Computed values

delafossite CuLaO2 (space group R-3m) (biaxial ε∥ = +3%, (11-20) plane) was studied in PET-MAD-S 1.6+D3(BJ) (machine-learned potential), where its volume equals 18.3 A^3/atom. As measured, unstrained CuLaO2 (R-3m) has a volume of 18.10 Å³/atom (diffraction).
B-Ta2O5 (space group C2/c) (+1.5% uniaxial strain along [100]) was studied in r2SCAN, where its strain-induced change in total energy equals 2.121 meV/atom and its σ (uniaxial, tension positive) equals 3.969 GPa.
Within LDA, SrCu2CdSb2 (space group P-3m1) is found to have a D(E) averaged from about 0.2 eV below to about 0.2 eV above EF of 0.175 states/eV per atom.
HgCd6Se7 (space group R3m) was studied in Stillinger-Weber (force field), where its incompressibility equals 53 GPa.
BeHgZn3Se5 (space group Imm2) was studied in r2SCAN, where its volume equals 22.8 A^3/atom.
GaNBr (space group C2/m) was studied in optB86b-vdW, where its mh* (harmonic average over directions) equals 0.587 m_e.
Within HSE06, Cu3Co4 (space group I4/mmm) (remark: doubtful: the run may have ended in a false, metastable or unconverged electronic or spin state) is found to have a D(E) averaged from about 0.2 eV below to about 0.2 eV above EF of 0.403 states/eV per atom, a spin polarization near the Fermi level of -54.84 % and a maximum site-projected spin moment of 1.987 μ_B.
Within r2SCAN, Bi2La (space group P4/nmm) (remark: doubtful: it includes the strain energy of another functional's geometry) is found to have a formation energy of -0.75 eV per atom.
Within HSE06, stannite-type SnZnAg2S4 (at 4.5 GPa) is found to have a volume change of -6.371 %.
C5H4N2O2 (space group P21/m) was studied in HSE06+D3(BJ), where its calculated direct band gap equals 4.364 eV.
Within r2SCAN, BiSnY4S2 (space group P2/m) is found to have a ⟨dNN⟩ (Bi site, 6-fold coordination) of 3.062 Å.
Within SevenNet-l3i5 (machine-learned potential), Ta2Sc4O11 (space group P-1) is found to have an incompressibility of 167 GPa.